When the (010) surface of LaCrS3 (space group Pnma) (7.5 Å film) is calculated with HSEsol, the net spin moment is 0.6 μB/atom.

When trigonal RbIrPoO6 (space group P312) is calculated with DFT (r2SCAN), the net spin moment is 0.2 μB/atom.

We ran SCAN+rVV10 on tetragonal UAsTe (space group P4/nmm) and found that its net spin moment is 0.8 μB/atom. As measured, UAsTe (I4/mmm) has a saturation moment per atom of 0.43 μB (magnetization).

We ran DFT (PBEsol) on trigonal Fe5Si(10-10) surface (space group P-3m1) (13.6 Å thick film) and found that its net spin moment is 1.7 μB/atom.

We ran DFT (r2SCAN) on orthorhombic FeCo3B4 (space group Cmc21) and found that its net spin moment is 0.1 μB/atom.

We ran PBEsol+SOC on the (110) surface of MgCoAs (space group Pnma) (5.0 Å film) and found that its net spin moment is 0.4 μB/atom.

We ran mTASK on tetragonal Fe2GeSi(110) surface (space group P4/mmm) (5.9 Å thick film) and found that its net spin moment is 1.1 μB/atom.

We ran hybrid DFT (HSE06) on the (001) surface of Co5Pt2 (space group C2/m) (11.4 Å film) and found that its net spin moment is 1.6 μB/atom.

We ran HSEsol on tetragonal V2MoO6(001) surface (space group P42/mnm) (16.5 Å thick film) and found that its net spin moment is 0.4 μB/atom.

When Fe2Co5RuGa8 (space group I4/mmm) is calculated with DFT (PBEsol), the net spin moment is 0.0 μB/atom.

When a thin film exposing the (100) face of Hf2Co2In (approximately 7 Å thick, indexed in the ordered unit cell, with Mn on the outermost Co sites) is calculated with DFT (PBEsol), the net spin moment is 0.7 μB/atom.

When tetragonal Mg3Sc4Rh(110) surface (space group P4/mmm) (9.2 Å thick film) is calculated with DFT (PBEsol) (remark: doubtful), the net spin moment is 0.0 μB/atom.

We ran DFT-LDA on monoclinic CoPtAl2 (space group P21) and found that its net spin moment is 0.0 μB/atom.

When hexagonal cesium trichlorovanadate(II) (space group P63/mmc) is calculated with EV93 (remark: not the ground state), the net spin moment is 0.6 μB/atom.

When tetragonal IrRhCoAl3 (space group P4mm) is calculated with hybrid DFT (HSE06), the net spin moment is 0.1 μB/atom.

We ran r2SCAN+rVV10 on Fe3Al2Si (space group P63/mmc) and found that its net spin moment is 0.9 μB/atom.